DFT results

Formula & Space group & System & Functional & Remark & Result & observed \\
\hline
Sr2TiO4 & Immm & neutral O vacancy (site 3 of 3), under -0.75% of biaxial strain in the (100) plane, 35-atom cell & r2SCAN meta-GGA & doubtful: the moment doesn't fit the electron count, so bands are partly filled on this k-mesh & calculated maximum gap around the Fermi energy 2.296 eV; calculated energy separation between the highest filled and lowest empty states 0.000 eV & undoped Sr2TiO4 (I4/mmm): band gap 3.5 eV (powder, UV-Vis against BaSO4) \\
MgCdSn2O6 & R3 & Al substituting for Sn (site 1 of 2), 1 in 8 & DFT (PBEsol) & - & calculated maximum gap around the Fermi energy 1.813 eV; calculated energy separation between the highest filled and lowest empty states 0.000 eV & - \\
CaFCl & P63/mmc & La substituting for Ca, 1 in 8 & r2SCAN meta-GGA & - & calculated maximum gap around the Fermi energy 5.649 eV; calculated energy separation between the highest filled and lowest empty states 0.000 eV & - \\
anticotunnite Cs$_2$Se & - & Se$_{\mathrm{i}}^{×}$ defect, simulation box of 24 atoms & PBE+D3(BJ) & - & calculated maximum gap around the Fermi energy 2.027 eV; calculated energy separation between the highest filled and lowest empty states 2.027 eV & - \\
GaAl$_4$P$_4$As & Cm & - & HSE06 hybrid DFT & - & calculated maximum gap around the Fermi energy 2.167 eV; calculated energy separation between the highest filled and lowest empty states 2.167 eV & - \\
In$_2$Al$_3$P$_5$ (indium aluminum phosphide) & Cm & - & DFT (PBE) & - & calculated maximum gap around the Fermi energy 1.344 eV; calculated energy separation between the highest filled and lowest empty states 1.344 eV & - \\
SnPS$_3$ & R$\bar{3}$ & Ga$_{\mathrm{Sn}}$ defect, sublattice concentration 1/6 & rev-vdW-DF2 & - & calculated maximum gap around the Fermi energy 0.907 eV; calculated energy separation between the highest filled and lowest empty states 0.000 eV & - \\
RbNiCl$_3$ (rubidium nickel chloride) & P6$_3$/mmc & Cu$_{\mathrm{Ni}}$ defect, sublattice concentration 1/6 & HSE06 hybrid DFT & doubtful & calculated maximum gap around the Fermi energy 2.350 eV; calculated energy separation between the highest filled and lowest empty states 2.350 eV; net μ$_{spin}$ per cell 9 Bohr magnetons; largest on-site spin moment 1.624 Bohr magnetons & - \\
SnSiC$_2$ & P3m1 & - & DFT (PBE) & - & calculated maximum gap around the Fermi energy 1.048 eV; calculated energy separation between the highest filled and lowest empty states 1.048 eV & - \\
C & - & Li$_{\mathrm{C}}$ defect in a sheet, 3.12% Li doping & HSE06 hybrid DFT & - & calculated maximum gap around the Fermi energy 0.699 eV; calculated energy separation between the highest filled and lowest empty states 0.699 eV; net μ$_{spin}$ per cell 3 Bohr magnetons; largest on-site spin moment 0.464 Bohr magnetons & - \\
InGa3As4 & Amm2 & - & r2SCAN meta-GGA & - & calculated maximum gap around the Fermi energy 0.400 eV; calculated energy separation between the highest filled and lowest empty states 0.400 eV & In0.25Ga0.75As (alloy, F-43m): band gap 1.18 eV (film, strained on GaAs, optical measurement) \\
CdAl$_2$SnO$_6$ (cadmium aluminum tin oxide) & P$\bar{3}$m1 & Vac$_{\mathrm{O}}^{×}$ defect (next to 1 Al), simulation box of 30 atoms & DFT (PBEsol) & - & calculated maximum gap around the Fermi energy 0.463 eV; calculated energy separation between the highest filled and lowest empty states 0.463 eV & - \\
chalcopyrite AgInSe$_2$ & - & Vac$_{\mathrm{Ag}}^{×}$ defect, simulation box of 32 atoms & PBE+D3(BJ) & - & calculated maximum gap around the Fermi energy 0.246 eV; calculated energy separation between the highest filled and lowest empty states 0.000 eV & undoped AgInSe2 (I-42d): band gap 1.2 eV \\
SnSiO$_4$ & C222$_1$ & Vac$_{\mathrm{Si}}^{×}$ defect, simulation box of 24 atoms & PBE0@PBE & - & calculated maximum gap around the Fermi energy 3.680 eV; calculated energy separation between the highest filled and lowest empty states 3.680 eV; net μ$_{spin}$ per cell 4 Bohr magnetons; largest on-site spin moment 0.640 Bohr magnetons & - \\
beta-Ga$_2$O$_3$ & C2/m & - & r2SCAN meta-GGA & - & calculated maximum gap around the Fermi energy 2.941 eV; calculated energy separation between the highest filled and lowest empty states 2.941 eV & band gap 4.9 eV (bulk) \\
ScGa$_3$O$_6$ (scandium gallium oxide) & P$\bar{3}$m1 & - & DFT (PBE) & - & calculated maximum gap around the Fermi energy 2.151 eV; calculated energy separation between the highest filled and lowest empty states 2.151 eV & - \\
Y$_2$O$_3$ (yttrium oxide) & R$\bar{3}$c & H$_{\mathrm{i}}^{×}$ defect, simulation box of 30 atoms & DFT (PBE) & - & calculated maximum gap around the Fermi energy 2.308 eV; calculated energy separation between the highest filled and lowest empty states 1.247 eV & undoped Y2O3 (Ia-3): band gap 5.7 eV \\
W3MoS8 & P-6m2 & V substituting for Mo, 1 in 4 & optB88-vdW & - & calculated maximum gap around the Fermi energy 0.702 eV; calculated energy separation between the highest filled and lowest empty states 0.000 eV & Mo0.25W0.75S2 (alloy, P63/mmc): band gap 2.27 eV (1 layer, 300 K, scanning tunnelling spectroscopy) \\
MgCdSe$_2$ (magnesium cadmium selenide) & I$\bar{4}$2d & Bi$_{\mathrm{Se}}$ defect, sublattice concentration 1/16 & DFT (PBEsol) & doubtful & calculated maximum gap around the Fermi energy 0.376 eV & - \\
MnO (manganese oxide) & R$\bar{3}$m & Vac$_{\mathrm{Mn}}^{×}$ defect, simulation box of 28 atoms & vdW-DF & - & calculated maximum gap around the Fermi energy 0.803 eV; calculated energy separation between the highest filled and lowest empty states 0.000 eV & undoped MnO (Fm-3m): band gap 3.7 eV \\
Li2HfO3 & C2/m & - & HSE06 hybrid DFT & - & calculated maximum gap around the Fermi energy 5.731 eV; calculated energy separation between the highest filled and lowest empty states 5.731 eV & - \\
Hf$_2$ZrSn$_3$N$_8$ (hafnium zirconium tin nitride) & P1 & Zr$_{\mathrm{Sn}}^{×}$ defect (site 2 of 3), simulation box of 28 atoms & r2SCAN meta-GGA & - & calculated maximum gap around the Fermi energy 1.958 eV; calculated energy separation between the highest filled and lowest empty states 1.958 eV & - \\
Sn$_4$Si$_3$GeO$_{16}$ & Imm2 & Vac$_{\mathrm{Sn}}^{×}$ defect (site 3 of 4), simulation box of 24 atoms & DFT (PBE) & - & calculated maximum gap around the Fermi energy 1.620 eV; calculated energy separation between the highest filled and lowest empty states 0.000 eV & - \\
ScGaAl$_2$N$_4$ (scandium gallium aluminum nitride) & Pm & Mg$_{\mathrm{Sc}}$ defect, +3% biaxial strain in the (010) plane ({11-20} of the parent hexagonal lattice), 1 in 4 substituted & DFT (PBEsol) & - & calculated maximum gap around the Fermi energy 2.589 eV; calculated energy separation between the highest filled and lowest empty states 0.017 eV & - \\